{"formula": "2H-PbI2", "sg": "P-3m1", "xc": "optB86b-vdW", "average volume per atom [Å³/atom]": 42.2, "experiment": "volume = 41.79 Å³/atom (diffraction)"}
{"formula": "Sc₃PS₃", "sg": "Pm-3m", "xc": "r²SCAN+rVV10", "average volume per atom [Å³/atom]": 19.9}
{"formula": "RuNiSr₂O₆", "sg": "P4/mbm", "xc": "r2SCAN meta-GGA", "average volume per atom [Å³/atom]": 11.6}
{"formula": "NiPa", "sg": "Fd-3m", "xc": "r2SCAN meta-GGA", "average volume per atom [Å³/atom]": 16.9}